crystal & space group & case & functional & remark & result & experiment \\
\hline
O$_{8}$SiSn$_{3}$ & R$\bar{3}$, No. 148 & +2.4% biaxial strain in the (0001) plane, other dimensions held & vdW-DF2 & - & harmonic mean of the directional hole effective masses 2.517 m₀ & - \\
Bi$_{2}$Sb$_{4}$SeTe$_{8}$ & Cm, No. 8 & +3% biaxial strain in the (100) plane & r2SCAN+D3(BJ) & - & a 22.01 Å; b 4.420 Å; lattice parameter c 11.77 Å; theoretical density 6.560 g/cm³; ⟨d$_{NN}$⟩ 2.997 Å; d$_{min}$(Sb–first shell) 2.726 Å & - \\
ReRuV$_{2}$ & Fm$\bar{3}$m, No. 225 & - & DFT-PBE & doubtful & Fermi-surface average of v$_{F}$ 2.933 10⁵ m/s & - \\
Li$_{16}$N$_{8}$Nb$_{2}$O & R$\bar{3}$, No. 148 & - & DFT-PBE & - & mean atomic volume 9.7 Å3/atom & - \\
cadmium telluride (CdTe) & - & -2.4% uniaxial strain along [111] & DFT-r2SCAN & - & a 6.538 Å; theoretical density 5.709 g/cm³; ⟨d$_{NN}$⟩ 2.820 Å; d$_{min}$(Te–first shell) 2.820 Å; maximum first-shell Te–neighbour separation r$_{max}$ 2.835 Å; mean transverse normal strain 0.714 % & unstrained CdTe (zinc blende, F-43m): a = 6.482 Å; unstrained CdTe (zincblende, F-43m): density 5.87 g/cm³ \\
MgNi$_{2}$O$_{3}$ & P$\bar{3}$m1, No. 164 & - & WC & - & net magnetic moment μ 0.67 μ_B/atom & - \\
Nb4CN3 & Cmmm & - & DFT-PBE & - & mean atomic volume 11.0 Å3/atom & - \\
Hf$_{2}$V & P$\bar{3}$m1, No. 164 & on the lattice of Hf2Ta & DFT-PBE & - & ⟨d$_{NN}$⟩ 2.875 Å; mean bond length between the V site and its 12 nearest neighbours 2.933 Å & - \\